First-principles data

Cd<sub>3</sub>SeTe<sub>2</sub> (I-4m2), +1.6% equibiaxial strain in (001), other strain components zero | PBE0@PBE (remark: doubtful: the k-mesh, or the interpolation on it, may be too coarse) | calculated smallest direct gap: 1.867 eV
Hf<sub>3</sub>ZrS<sub>6</sub>Se<sub>2</sub> (Pm), biaxially strained by +4.5% in the (001) plane | hybrid DFT (HSE06) | calculated smallest direct gap: 1.575 eV
InGa<sub>3</sub>Al<sub>2</sub>N<sub>6</sub> (Cm), biaxially strained by -3% in the (010) plane | DFT-PBEsol | calculated smallest direct gap: 2.109 eV
wurtzite AlN (P6<sub>3</sub>mc), biaxially strained by -2.4% in the (0001) plane | GW (G₀W₀@LDA) | calculated smallest direct gap: 6.464 eV; vs expt.: unstrained AlN (P63mc): band gap 6.0 eV (direct)
LuYGa<sub>2</sub>O<sub>6</sub> (Imm2) | B3LYP+D3(BJ)-ATM | calculated smallest direct gap: 5.958 eV
GeSi<sub>2</sub>O<sub>6</sub> (C2), uniaxial [100] strain of +3% | HSE06@PBE | calculated smallest direct gap: 6.585 eV
Bi2S3 (Pnma), -2% uniaxial strain along [010] | hybrid DFT (HSE06) | calculated smallest direct gap: 1.927 eV; vs expt.: Bi2S3 (Pnma): smallest direct gap 1.7 eV (electrodeposited film)
SnSi<sub>5</sub> (P3m1) | DFT (r2SCAN) | calculated smallest direct gap: 0.692 eV
wurtzite CdSe | DFT (LDA) | calculated smallest direct gap: 0.473 eV; vs expt.: band gap 1.74 eV (hexagonal)
ordered MoSe<sub>1.5</sub>Te<sub>0.5</sub> (Pmm2), biaxially strained by -0.75% in the (010) plane | HSE06@PBE | calculated smallest direct gap: 1.286 eV; vs expt.: MoSe1.5Te0.5 (alloy, P63/mmc): optical gap 1.42 eV (1 layer, photoluminescence peak)
InGaAlN<sub>3</sub> (Cc), biaxially strained by +2.4% in the (100) plane | HSE06@PBE | calculated smallest direct gap: 2.512 eV
LiOH (P4/nmm), uniaxial [100] strain of +0.75% | GW (G₀W₀@PBE) | calculated smallest direct gap: 7.472 eV
LiH (Fm-3m), -3.6% equibiaxial strain in (111), other strain components zero | DFT-PBE | calculated smallest direct gap: 2.922 eV
Pb2Cd3S4Se (Imm2), +1.5% biaxial strain in the (001) plane, other dimensions held | rev-vdW-DF2 | calculated smallest direct gap: 1.052 eV
ordered GaSe<sub>0.75</sub>S<sub>0.25</sub> (Pm) | PBE0@PBE | calculated smallest direct gap: 2.423 eV
Na3InF6 (Fm-3m) | HSE06@PBE | calculated smallest direct gap: 6.998 eV